First-principles data

SrAuSb [P-6m2, #187], -1.6% strain applied along the [11-20] axis; HSE06; volume: 28.2 Å³ per atom; vs expt.: unstrained SrAuSb (P63/mmc): volume 27.40 Å³/atom (diffraction)
Cu<sub>2</sub>InAlSe<sub>3</sub>S [P1, #1]; PBEsol; formation energy: -0.54 eV per atom
BiIn<sub>3</sub>Se<sub>6</sub> [Pm, #6]; B1WC; calculated band gap: 1.35 eV
BaMgAu<sub>2</sub> [R-3m, #166]; r2SCAN; resistivity from phonons at 300 K (in the basal plane): 13.66 μΩ cm; resistivity from phonons at 300 K (along c): 32.87 μΩ cm; electron-phonon coupling constant λ: 0.343; electrons' mean free path at 300 K: 9.781 nm
SrLa2S2F4 [I4/mmm]; r2SCAN; hole mass (harmonic mean over directions): 0.667 m_e
BaAu<sub>3</sub>Si [I4mm, #107]; TM; formation energy: -0.47 eV per atom
ZnSc2SnN4 [I-4]; HSE06+BSE; refractive index at 589 nm with excitons: 2.593
CuS [P6<sub>3</sub>mc, #186], +2.4% biaxial strain parallel to (0001), zero out-of-plane strain; PET-OMat-S (machine-learned potential) (remark: without LO-TO splitting); highest zone-center phonon: 289 cm⁻¹; vs expt.: CuS (P63/mmc): highest zone-centre phonon 475 cm⁻¹ (film, Raman spectroscopy)
RuNiIr [I4mm, #107]; r2SCAN; density of states within about 0.2 eV of the Fermi level: 1.235 states/eV per atom; mean Fermi velocity: 3.825 10⁵ m/s; Drude plasma energy (mean over directions): 6.990 eV; Drude plasma energy (in the basal plane): 7.403 eV; Drude plasma energy (along c): 6.079 eV; resistivity times mean free path, ρλ (mean over directions): 4.861 10⁻¹⁶ Ω m²
Cd3Ga3As3SeS2 [Cm]; BEEF-vdW; formation energy: -0.49 eV per atom
Cu3N [Pm-3m], +2.25% biaxial strain in the (001) plane; HISS; calculated band gap: 1.38 eV; vs expt.: unstrained Cu3N (anti-ReO3, Pm-3m): optical gap 1.92 eV (UV-vis absorption)
In3Ga2P3As2 [Imm2]; MACE-MPA-0 (machine-learned potential) (remark: without LO-TO splitting); highest zone-center phonon: 332 cm⁻¹
In<sub>2</sub>AuSn<sub>2</sub> [P3m1, #156]; r2SCAN; density: 8.413 g/cm³; mean distance to the nearest neighbour: 2.863 Å; lattice constant a: 4.443 Å; lattice constant c: 7.667 Å; mean distance from the In site to its 11 nearest neighbours: 3.388 Å
Ba<sub>2</sub>IrNi [R3m, #160]; LDA; density of states within about 0.2 eV of the Fermi level: 0.903 states/eV per atom; mean Fermi velocity: 2.206 10⁵ m/s; largest spin moment on one atom: 0.000 μB
H<sub>2</sub>InCl<sub>5</sub> [P1, #1]; PET-OMAD-S+D3(BJ) (machine-learned potential) (remark: without LO-TO splitting); highest zone-center phonon: 2472 cm⁻¹
PtTeBr<sub>2</sub> [P2<sub>1</sub>/m, #11], keeping the PtTeCl<sub>2</sub> lattice; r2SCAN+rVV10; mean distance to the nearest neighbour: 2.571 Å; mean distance from the Br site to its first shell of neighbours: 2.578 Å
MgZn<sub>3</sub>O<sub>4</sub> [P-43m, #215], -4.5% strain applied along the [001] axis; MN15; calculated smallest direct gap: 4.727 eV; vs expt.: Mg0.25Zn0.75O (alloy, wurtzite, P63mc): band gap 3.8 eV (film, 300 K, optical absorption)
ZrCrAu8 [P4/m]; PET-OMat-S (machine-learned potential) (remark: without LO-TO splitting); highest zone-center phonon: 173 cm⁻¹
Ti<sub>4</sub>IrPd [P4/mmm, #123]; PET-OMat-S (machine-learned potential); shear modulus (Hill average): 68.29 GPa; Young's modulus (Hill average): 178.1 GPa; elastic constant C11: 225.1 GPa; elastic constant C12: 130.4 GPa; elastic constant C13: 118.2 GPa; elastic constant C33: 189.1 GPa
BaPbGe<sub>2</sub>O<sub>6</sub> [Fm-3m, #225]; PBEsol; longitudinal speed of sound in a polycrystal: 6.208 km/s; transverse speed of sound in a polycrystal: 3.701 km/s; elastic Debye temperature: 538.3 K
Ga<sub>3</sub>NPAs [P3m1, #156], P = 5 GPa; HSE06; calculated band gap: 0.00 eV
AlSc3GaN5 [R3m]; r2SCAN; electron effective mass: 0.38 electron masses
h-BN [P63/mmc], +2.4% shear strain between [11-20] and [0001]; QSGW (remark: doubtful: the step to a band edge, which was taken from another method's bands, may not hold here); calculated band gap: 6.84 eV; vs expt.: unstrained BN (hexagonal (α-BN), P63/mmc): band gap 6.0 eV (approximate)
Au<sub>3</sub>Cu<sub>2</sub>Ag [C2/m, #12]; PBEsol; density of states within about 0.4 eV of the Fermi level: 0.270 states/eV per atom; shear modulus (Hill average): 35.79 GPa; Young's modulus (Hill average): 99.96 GPa; highest zone-centre vibration of the computed cell: 194.8 cm⁻¹; Poisson's ratio (Hill average): 0.397; longitudinal speed of sound in a polycrystal: 3.718 km/s